Simulation summary

Ba2 O9 Sn3 Sr1 (space group P4/mmm, #123)
functional: PBE
average volume per atom: 14.4 Å^3/atom

C3 Ge2 Pb1 Si4 (space group P3m1, #156)
functional: MACE-MPA-0 (machine-learned potential)
remark: without LO-TO splitting
maximum zone-center phonon frequency (no LO-TO splitting): 796 cm^-1

In1 O3 Y1 (space group R32, #155)
functional: PBE
computed Eg (direct): 2.866 eV

Be1 Pb4 S1 Se4 (space group I4mm, #107)
functional: B3LYP
computed band gap Eg: 1.30 eV

Cr1 S2 Se2 W1 (space group P3m1, #156), -3% biaxial strain in (0001), no Poisson relaxation
functional: HSE06
computed Eg (direct): 1.264 eV

Al6 As3 P2 Sb1 (space group Cm, #8)
functional: PBEsol
formation energy from the elements: -0.41 eV per atom

Al1 Cu1 Te2 (space group I-42d, #122)
functional: GLLB-SC
computed band gap Eg: 2.43 eV
experiment: band gap = 2.06 eV (chalcopyrite, 300 K)

Cd1 P2 Sn1 (space group P3m1, #156), uniaxial strain ∥ [11-20]: +0.5%
functional: PBEsol
mean ε_trans: -0.182 %

Ba1 F6 Mn1 (space group Cmme, #67)
functional: PBE+U
average volume per atom: 14.8 Å^3/atom

S3 Se1 W2 (space group P3m1, #156), uniaxial strain ∥ [11-20]: +1%
functional: PBE+D3(BJ)
mean ε_trans: -0.168 %

scheelite SrWO4 (space group I41/a), -4.5% biaxial strain in the (001) plane, other dimensions held
functional: r2SCAN
computed band gap Eg: 4.92 eV

Mo1 Ti1 (space group Cmmm, #65)
functional: PBEsol
average volume per atom: 15.4 Å^3/atom

Nb1 Ni1 Si1 (space group F-43m, #216), -2.25% equibiaxial strain in (111)
functional: r2SCAN
computed band gap Eg: 0.00 eV

O6 Re1 W1 (space group P4/mmm, #123)
functional: PET-MAD-S 1.6 (machine-learned potential)
θD from the mean sound velocity: 582.9 K

P2 W1 (space group C2/m, #12), uniaxial strain ∥ [010]: +0.8%
functional: PBEsol
lattice parameter a: 8.463 Å
cell length b: 3.176 Å
c-axis length: 7.439 Å
calculated density: 9.357 g cm⁻³
nearest-neighbor distance averaged over all atoms: 2.382 Å
shortest P–neighbor distance in the first coordination shell: 2.193 Å
experiment: P2 W1 (alpha, monoclinic OsGe2-type, C2/m): a = 8.49, b = 3.162, c = 7.456 Å (single crystal, single-crystal X-ray diffraction, on the paper's own axes); unstrained P2 W1 (α, C2/m): density = 9.3 g/cm³

Ge1 O4 Si1 (space group P21, #4), +3% equibiaxial strain in (001)
functional: PET-MAD-S 1.6 (machine-learned potential)
total energy per atom referenced to zero strain: 3.989 meV/atom
average of the two in-plane principal stresses (tension taken as positive): 1.447 GPa